Calculations on tetragonal HgZnSn2Bi4 (I-4) with PET-OMAD-S (machine-learned potential) yield a volume of 35.7 Å³/atom.

Calculations on tetragonal Ba2H2BrI (P4mm) with DFT (LDA) yield a volume of 25.0 Å³/atom.

Calculations on orthorhombic Hf2V2N3 (Imm2) with DFT-PBEsol yield a volume of 11.3 Å³/atom.

Calculations on triclinic Sn2Ge4Si3C3 (P1) with hybrid DFT (HSE06) yield a volume of 18.0 Å³/atom.

Calculations on HgHfPd (P4/nmm) with HSEsol yield a volume of 18.6 Å³/atom.

In the lab, K2CdO2 (Pbcn) shows a volume of 19.20 Å³/atom (diffraction). With MACE-MPA-0 (machine-learned potential), we obtain for tetragonal K2CdO2 (I4/mmm) a volume of 22.9 Å³/atom.

With hybrid DFT (HSE06), we obtain for rhombohedral Pt3C (R-3c) a volume of 13.3 Å³/atom.

Calculations on In2GaAs3 (P3m1) with DFT-PBEsol yield a volume of 26.4 Å³/atom.

With MS2, we obtain for rhombohedral Ge4SSeTe2 (R3m) (at 3 GPa) a volume of 22.2 Å³/atom.

With DFT-PBEsol, we obtain for tetragonal Ta2Cr (P4/nmm) a volume of 15.6 Å³/atom.

Calculations on monoclinic Ge4S7O (Cm) with r2SCAN+rVV10 yield a volume of 19.0 Å³/atom.

With PET-MAD-S 1.6 (machine-learned potential), we obtain for orthorhombic ordered AlAs0.2Sb0.8 (Imm2) (at 0.5 GPa) a volume of 27.9 Å³/atom.